We ran r2SCAN+rVV10 on cubic Ba2TiTaO6 in Fm-3m and found that its density of states within about 0.2 eV of the Fermi level is 0.228 states/eV per atom.

We ran GGA-PBEsol on hexagonal YScCTe in P-6m2 and found that its volume is 19.6 Å³/atom.

When tetragonal Cs2Li4Br5Cl in I-42m ([100]–[001] shear strain: +3.6%) is calculated with r²SCAN, the lowest optical phonon at the zone centre (negative if imaginary) is 46.22 cm⁻¹, the mean electronic relative permittivity is 2.739 and the long-wavelength refractive index (mean over directions) is 1.655.

We ran HSE on tetragonal ordered ZnSn0.5Si0.5As2 in I-42m (under biaxial strain of +1.6% in the (001) plane, other dimensions fixed) (remark: without LO-TO splitting) and found that its highest zone-center phonon is 398 cm-1.

When monoclinic YAl2GaN4 in Pm is calculated with GGA-PBEsol (remark: without LO-TO splitting), the highest zone-center phonon is 732 cm-1.

When tetragonal ordered CaS0.25Se0.5Te0.25 in P-4m2 is calculated with HSE, the computed band gap is 3.65 eV.

We ran LDA on monoclinic RbAuSeS2 in C2/c and found that its formation energy is -0.51 eV/atom.

We ran GGA-PBEsol on orthorhombic La3LuS4F4 in Imm2 and found that its formation energy is -3.04 eV/atom.

When rhombohedral InTe in R-3m is calculated with rev-vdW-DF2, the volume is 36.4 Å³/atom. In experiments on InTe (Fm-3m), the volume is 29.22 Å³/atom (diffraction).

When Al3Pb in Pm-3m is calculated with r2SCAN+rVV10, the volume is 20.4 Å³/atom.

When monoclinic ordered Ga0.5Al1.5NP in Pm is calculated with GGA-PBEsol, the bulk modulus is 127 GPa.

We ran rVV10 on K2ThBr6 in P-31m (+1% uniaxial strain along [11-20]) and found that its volume is 39.0 Å³/atom.

We ran r²SCAN on rhombohedral LaAuNiZn in R3m and found that its resistivity from phonons at 300 K (in the basal plane) is 17.44 μΩ cm, its resistivity from phonons at 300 K (along c) is 37.18 μΩ cm, its electron-phonon coupling constant λ is 0.404 and its electrons' mean free path at 300 K is 6.735 nm.

We ran LDA on cubic NbPtGa in F-43m (-1% strain applied along the [001] axis) and found that its energy relative to the unstrained cell is 0.827 meV/atom and its uniaxial stress, positive in tension is -1.466 GPa.

We ran GGA-PBEsol on trigonal Ba2SrS3 in P-3m1 and found that its electron effective mass is 0.41 m_e.

We ran HSE on orthorhombic SrMg2Se3 in Immm and found that its computed band gap is 2.74 eV.